According to r2SCAN, MoN12 (space group R-3) has a net magnetic moment of 0.00 μB/atom.
According to r2SCAN, palladium ruthenium molybdenum oxide (PdRuMoO6) (space group P1) has a volume of 11.5 Å³/atom.
At the r2SCAN level, Li2B3O4N (space group Cmc21) shows a formation energy of -2.24 eV/atom.
According to r²SCAN+rVV10, a (210)-oriented CdIn2GeAs4 surface (space group P-42m) has a surface energy of 0.75 J/m2.
At the r2SCAN level, K2Ba2SCl4 (space group C2/m) shows a density of 2.64 g/cm³, an energy above competing phases of 78 meV/atom and a cohesive energy of 3.99 eV/atom.
According to r2SCAN, iron vanadium sulfide (FeVS4) (space group I-4) has a net magnetic moment of 0.00 μB/atom.
At the r2SCAN level, a (100)-oriented Co2Si-type Fe2P surface shows a surface energy of 1.56 J/m2.
According to r²SCAN+rVV10, TaO (space group Pm-3m) has a density of 13.26 g/cm³, a cohesive energy of 7.80 eV/atom and a states at Fermi level of 0.266 per eV per atom.
According to r²SCAN+rVV10, silver tin bromide (AgSnBr3) (space group Cm) has a net magnetic moment of 0.00 μB/atom.
According to r2SCAN, strontium iron ruthenium silicide (Sr2Fe3RuSi4) (space group P1) has a density of 5.27 g/cm³, an energy above competing phases of 88 meV/atom, a cohesive energy of 4.63 eV/atom and a states at Fermi level of 0.41 per eV per atom.
At the HSE06 level, NiAs-type MgTe (space group P63/mmc) shows a theoretical least direct gap of 2.82 eV. Experimentally, MgTe (F-43m) has a band gap of 3.5 eV (quoted in the Experimental column of Table 1).
At the r2SCAN level, tantalum nitride (Ta2N) (space group P-31m) (no spin) shows a density of 15.67 g/cm³, a cohesive energy of 7.94 eV/atom and a states at Fermi level of 0.293 per eV per atom. When Ta2N (P63/mmc) is measured, the cohesive energy is 7.98 eV per atom (atomization enthalpy at 298 K, thermochemical cycle). When Ta2N (hexagonal L'3, P63/mmc) is measured, the density is 15.86 g/cm³ (X-ray density).
According to r²SCAN+U+rVV10, CdMnGeO4 (space group Imma) has a shear modulus of 57 GPa and a Young's modulus of 152 GPa.
According to r2SCAN, scandium indium nitride (ScIn2N3) (space group P3m1) has a formation energy of -0.71 eV/atom.
According to r2SCAN, barium nickel oxide (BaNi2O2) (space group I41/amd) has a lead of the best altermagnetic order over the best other of -103.7 meV per magnetic atom.
At the r²SCANh level, Cs8In6Si7O26 (space group P1) shows a net magnetic moment of 0.00 μB/atom.
According to r2SCAN, the (011) face of niobium nickel silicide (NbNiSi) (space group Cmcm) has a surface energy of 2.77 J/m2.
At the r²SCAN+rVV10 level, the (201) surface of NaBi (space group P4/mmm) shows a work function of 3.01 eV.
According to r²SCAN+rVV10, scandium tin nitride (Sc2Sn3N4) (space group P3m1) has a formation energy of -0.91 eV/atom.
At the r2SCAN level, the Co-Ni-Sn compound Co3NiSn2 (space group P-3) shows a density of 8.44 g/cm³, an energy above competing phases of 87 meV/atom, a cohesive energy of 4.21 eV/atom and a states at Fermi level of 0.50 per eV per atom.
At the r²SCANh level, calcium titanium oxide (CaTi2O4) (space group I41/a) shows a theoretical least direct gap of 1.75 eV and a density of 3.80 g/cm³.
At the r²SCAN+rVV10 level, IrPtSnSiSb (space group Cmc21) shows a density of 11.33 g/cm³, an energy above competing phases of 173 meV/atom, a cohesive energy of 5.37 eV/atom and a states at Fermi level of 0.30 per eV per atom.
At the r²SCAN+rVV10 level, titanium iridium oxide (TiIr2O7) (space group P21/c) shows a formation energy of -1.56 eV/atom.
At the r2SCAN level, the (20-21) face of Cr-Ru compound CrRu3 (space group P63/mmc) shows a surface energy of 2.79 J/m2.
At the r2SCAN level, magnesium silicide (MgSi3) (space group Pbcm) shows a theoretical least direct gap of 0.48 eV.
According to r2SCAN, CrTaO4 (space group Pmmm) has a volume of 10.9 Å³/atom.
At the r2SCAN level, lithium manganese arsenide (LiMnAs) (space group F-43m) shows a largest atomic moment of 4.16 μB, a magnetisation of 0.00 T and a lead of parallel spins over the best other order of -182 meV per magnetic atom. Measurements on LiMnAs (tetragonal, antiferromagnetic, P4/nmm) find an ordered moment of 3.72 μB (for Mn, 1.6 K, neutron powder diffraction).
According to r²SCAN+U, CuScO3 (space group R3c) has a density of 4.97 g/cm³.
At the r2SCAN level, GeSe2S (space group P212121) shows a formation energy of -0.21 eV/atom.
At the r2SCAN level, NaReSiO6 (space group P-1) shows a volume of 15.3 Å³/atom.
At the r²SCAN+U level, BeMnO2 (space group Pca21) shows a formation energy of -2.45 eV/atom.
According to r²SCAN+D4, the Li-Cd-Bi compound LiCdBi (space group F-43m) has a volume of 26.0 Å³/atom.